Computed values

Formula & Space group & System & lab value & Theory & Remark & Result \\
\hline
Ga3AlN2As2 & Cmm2, orthorhombic & +2% equibiaxial strain in (001), other strain components zero & - & DFT (PBEsol) & - & ⟨d_NN⟩ 2.129 angstrom; smallest first-neighbour distance of nitrogen 1.982 angstrom; maximum first-shell N–neighbour separation r_max 2.106 angstrom \\
oP10-iron tetraboride & - & +3% biaxial strain parallel to (010) & unstrained FeB4 (Pnnm): volume = 7.28 Å³/atom (diffraction) & DFT (PBEsol) & - & volume per atom 7.4 Å³/atom \\
PtCoGeSi & Pmn21 & - & - & DFT (PBEsol) & - & mean density of states in a window of roughly ±0.2 eV centred on E_F 0.270 states/eV per atom \\
layered hexagonal aluminum nitride & P63/mmc, hexagonal & -2.4% [0001] uniaxial strain & AlN (F-43m): smallest direct gap = 5.93 eV (film, spectroscopic ellipsometry) & B3LYP & - & calculated E_g (direct) 5.372 eV \\
ZrWC & P3m1, trigonal & - & - & DFT (PBEsol) & without LO-TO splitting & top zone-centre optical mode 631 1/cm \\
HfWTi2O8 & Cmmm & -2% uniaxial strain along [100] & - & HSEsol & - & maximum spin magnetic moment on a single atom 0.570 μ_B \\
Sn6GeSi9 & R3m, rhombohedral & - & - & DFT (PBEsol) & - & formation energy from the elements 0.17 eV per atom \\
SnHfGe2 & R3m, rhombohedral & - & - & PET-OMat-S (machine-learned potential) & - & volume per atom 29.6 Å³/atom \\
CoAg & P-6m2, hexagonal & - & - & LAK & - & net magnetization 0.88 Bohr magnetons per atom \\
CoPtCuNi & P4mm, tetragonal & - & - & DFT (PBE) & - & c-axis Drude plasma frequency 4.965 eV; orientation-averaged ρλ product 7.609 10⁻¹⁶ Ω m²; ρλ perpendicular to the c-axis 6.682 10⁻¹⁶ Ω m²; (ρλ)_c 10.53 10⁻¹⁶ Ω m² \\
rocksalt indium nitride & Fm-3m, cubic & - & - & LAK & - & Voigt–Reuss–Hill shear modulus 100.1 GPa; Hill-averaged Young's modulus 251.3 GPa; stiffness matrix element C11 267.5 GPa; stiffness matrix element C12 123.2 GPa; stiffness matrix element C44 124.6 GPa \\
SiO2 (silica) & P6222, hexagonal & -1% [0001] uniaxial strain & - & GLLB-SC & doubtful & harmonic mean of the directional hole effective masses 2.760 mₑ \\
NbP & Fm-3m & - & - & DFT-LDA & doubtful: the pseudopotential, basis or grid may have caused an error & formation energy from the elements -0.67 eV per atom \\
ScNiSb & F-43m, cubic & lattice fixed to that of ScPtSb & - & DFT (PBE) & doubtful: the gap is so narrow that the bands may be inverted & harmonic mean of the directional hole effective masses 0.287 mₑ \\
ZrFeBC & P4mm, tetragonal & - & - & MACE-MPA-0 (machine-learned potential) & - & formation energy from the elements -0.36 eV per atom \\
La2ScAlO6 & P4/mmm, tetragonal & under 5 GPa pressure & - & DFT (r2SCAN) & - & lowest zone-center optical phonon frequency (negative if imaginary) -95.75 1/cm \\